Simulation summary

compound; symmetry; case; experimental value; method; ionization energy [eV]
(101)-oriented tetragonal InNaTe2 surface; I4/mcm, no. 140; 10.8 Å film; -; PBE0@PBE; 5.7
(110)-oriented tetragonal ordered Hf0.5Zr0.5O2 surface; I41/a, no. 88; 5.4 Å film; -; PBEsol; 5.2
(100)-oriented orthorhombic HInO2 surface; Pmn21, no. 31; 13.3 Å film; -; PBE+D4; 6.4
orthorhombic Na2Te (disodium telluride); Pnma, no. 62; (010)-oriented surface, 7.2 Å film; -; PBE; 4.5
(11-20)-oriented rhombohedral Sn2Pb3SSe4 surface; R3m, no. 160; 6.4 Å film; -; PBEsol; 4.3
(010)-oriented orthorhombic Al2Ga2InAs5 surface; Imm2, no. 44; 6.1 Å film; -; TPSS; 5.0
Al2GeSiO7; Cm; (010) surface, 3.9 Å film; -; PBEsol; 5.7
trigonal SnO2 (stannic oxide); P3121, no. 152; (0001)-oriented surface, 10.4 Å film; SnO2 (P42/mnm): ionisation energy = 8.6 eV; PBEsol; 7.4
(001)-oriented rock salt barium monoxide surface; Fm-3m, no. 225; 8.4 Å film; BaO (Fm-3m): ionisation energy = 5 eV (photoemission threshold); PBEsol; 3.1
(11-20)-oriented rhombohedral NbTaLi2O6 surface; R-3, no. 148; 7.8 Å film; -; revPBE; 6.6
orthorhombic CsPbBr3 (cesium lead tribromide); Pnma, no. 62; (010)-oriented surface, 4.5 Å film; CsPbBr3 (Pnma): ionisation energy = 5.8 eV (film); LDA; 6.1
(0001)-oriented phenacite-type germanium(IV) nitride surface; -; 6.2 Å film; -; PBEsol; 6.3